Simulation summary

r2SCAN predicts that the cesium rubidium tantalum selenide Cs₂RbTaSe₈ in I4̄2m, no. 121 has a theoretical smallest direct gap of 1.201 eV.

GW (G0W0 from PBE) predicts that the lithium copper bromide LiCuBr₂ in P4̄m2, no. 115 (biaxially strained by +1.5% in the (001) plane, cell otherwise fixed) has a theoretical smallest direct gap of 3.091 eV.

GW (G0W0 from PBE) predicts that the magnesium zinc oxide MgZnO₂ in R3̄m, no. 166 (-2% uniaxial strain parallel to [0001]) has a theoretical smallest direct gap of 5.038 eV. In the lab, MgZnO2 (alloy, P63mc) shows a band gap of 4.5 eV (film).

HSE06 gives Pb₂Zn₂SeTe₃ in R3m, no. 160 a theoretical smallest direct gap of 1.693 eV.

PBE predicts that CuAu-ordered GaInP2 in P-4m2 has a theoretical smallest direct gap of 0.990 eV. Experiment gives Ga0.5In0.5P (alloy, F-43m) a band gap of 1.9 eV (298 K, direct, random alloy (disordered Ga/In)).

HSE06@PBE predicts that WMoTe4 in P-6m2 (+1.6% biaxial strain in the (0001) plane, other dimensions held) has a theoretical smallest direct gap of 1.309 eV.

HSE06@PBE gives the calcium rhodium oxide CaRh₂O₄ in Fd3̄m, no. 227 (+4.5% uniaxial strain parallel to [111]) a theoretical smallest direct gap of 2.896 eV.

HSE06@PBE predicts that Cs2RbPb3I9 in P-3m1 has a theoretical smallest direct gap of 1.868 eV.

PBEsol predicts that CdIn₂Se₄ (cadmium indium selenide) in I4̄2m, no. 121 ((001) biaxial strain, ε = -2.4%) has a theoretical smallest direct gap of 0.672 eV. As measured, unstrained CdIn2Se4 (α, P-42m) has a smallest direct gap of 1.73 eV (absorption edge).

GW (G0W0 from PBE) gives Si₂GeO₆ in C2, no. 5 a theoretical smallest direct gap of 8.056 eV.

LDA predicts that β-cristobalite silica in I4̄2d, no. 122 ((001) biaxial strain, ε = +1%) has a theoretical smallest direct gap of 5.767 eV. In the lab, unstrained SiO2 (P42/mnm) shows an optical gap of 8.75 eV (single crystal, 290 K, optical absorption threshold).

LDA predicts that Ga₄Te₂SeS in P3m1, no. 156 ((0001) biaxial strain, ε = -2.4%) has a theoretical smallest direct gap of 0.166 eV.

HSE06 gives a sheet of GeSnS₂Se₂ a theoretical smallest direct gap of 1.327 eV.

r2SCAN predicts that Li4ClI3 in Cm (at 0.5 GPa) has a theoretical smallest direct gap of 4.906 eV.

GW (G0W0 from PBE) gives SiHfO4 in Cmmm a theoretical smallest direct gap of 3.795 eV.

HSE06 predicts that the mercury zinc telluride Hg₂ZnTe₃ in C2, no. 5 (+1% uniaxial strain parallel to [100]) has a theoretical smallest direct gap of 1.420 eV.